{"compound": "ordered CuMgHg1.5Cd0.5GaTe5", "space_group": "C2, #5", "method": "HSE06", "calculated minimum direct band gap [eV]": 1.16}
{"compound": "Pt4ZnSi3", "space_group": "Pm", "system": "spin-orbit: if heavy", "method": "the Boltzmann equation for a metal (on r²SCAN's electron-phonon coupling, with PBEsol's spin-orbit correction)", "ρph(300 K) [μΩ·cm]": 28.48, "electrical resistivity due to phonon scattering at 300 K in the direction of highest conductivity (r²SCAN plus any spin-orbit coupling correction) [μΩ·cm]": 14.74, "resistivity anisotropy ρ_max/ρ_min (r2SCAN, with any spin-orbit correction)": 3.87, "electronic mean free path ℓ at T = 300 K [nm]": 8.3, "r2SCAN Drude scattering time τ of electrons at 300 K, including any SOC correction [fs]": 10.4, "300 K resistivity of 8-nm-wide square nanowires from r2SCAN, corrected for spin-orbit interaction where applicable [μΩ·cm]": 24.2}
{"compound": "SnSb2", "space_group": "P4/mmm, #123", "method": "r²SCAN+rVV10", "net magnetization [μB per atom]": 0.00}
{"compound": "ZnBeTe2", "space_group": "P-4m2, #115", "system": "temperature: 300", "method": "Boltzmann equation in r²SCAN+rVV10", "average lattice thermal conductivity at 300 K (r2SCAN+rVV10) [W/(m·K)]": 21.4, "lowest directional κL at 300 K (r2SCAN, phonon BTE) [W/(m·K)]": 18.86, "κph anisotropy ratio (max/min, 300 K, r2SCAN-BTE)": 1.20, "average relative linewidth ⟨Γ/ω⟩ at 300 K from the r2SCAN phonon Boltzmann equation [%]": 0.50, "ratio of coherence conductivity κc to total lattice thermal conductivity κL at 300 K (BTE with the r2SCAN functional) [%]": 0.19}
{"compound": "MnAl2O4", "space_group": "P4122, #91", "method": "r²SCAN+U", "elastic shear modulus [GPa]": 110, "Young's modulus of elasticity [GPa]": 280, "experimental value": "MnAl2O4 (Fd-3m): shear modulus = 88.7 GPa (single crystal, Brillouin scattering)"}
{"compound": "LiIn4P3TeS", "space_group": "R3m", "method": "r²SCAN+rVV10", "bulk modulus K [GPa]": 43}
{"compound": "NdBN2", "space_group": "P21, #4", "method": "r²SCAN+rVV10", "remark": "4f moments left out", "net magnetization [μB per atom]": 0.00}
{"compound": "K2Cu3Se3", "space_group": "Cmcm", "system": "(131) surface", "method": "r²SCAN+rVV10", "remark": "perhaps lowered by a distortion", "specific surface energy [J/m^2]": 0.28}
{"compound": "Ca4SiN4", "space_group": "P-43m", "method": "PBEsol", "net magnetization [μB per atom]": 0.00}
{"compound": "KBaBiUO7", "space_group": "P21/m, #11", "method": "HSE06", "formation energy from the elements [eV per atom]": -2.31}
{"compound": "ordered MgTe0.5Se0.5", "space_group": "P63/mmc, #194", "system": "(10-11) surface", "method": "r²SCAN+rVV10", "remark": "may be polar", "specific surface energy [J/m^2]": 0.81}
{"compound": "Zr6TaN7", "space_group": "R-3, #148", "method": "linear response in r²SCAN", "electron-phonon coupling constant λ": 1.16}